First-principles data

monoclinic CsH<sub>2</sub>PO<sub>4</sub> (P2<sub>1</sub>/m), uniaxial strain ∥ [001]: -1.5% / r2SCAN meta-GGA / a-axis length: 4.923 Å / b lattice parameter: 6.326 Å / c-axis length: 7.764 Å / ρ: 3.307 g/cm³ / ⟨d<sub>NN</sub>⟩: 1.465 Å / smallest first-neighbour distance of phosphorus: 1.503 Å; vs expt.: CsH2PO4 (P21/m): a = 7.912, b = 6.383, c = 4.88 Å (X-ray diffraction, on the paper's own axes); unstrained CsH2PO4 (P21/m): density = 3.304 g/cm³ (298 K)
h-BN, -0.5% isotropic strain within the (0001) plane / optB88-vdW / calculated smallest direct gap: 3.718 eV; vs expt.: BN (hexagonal (layered), P63/mmc): smallest direct gap = 6.42 eV (film, 300 K, photocurrent excitation spectroscopy)
EuZn<sub>2</sub>GaGe (P4/nmm) / PBE+U / a-axis length: 4.294 Å / c-axis length: 11.00 Å
ScLaBiFeO6 (R3) / BLYP / net spin moment: 0.50 μ_B/atom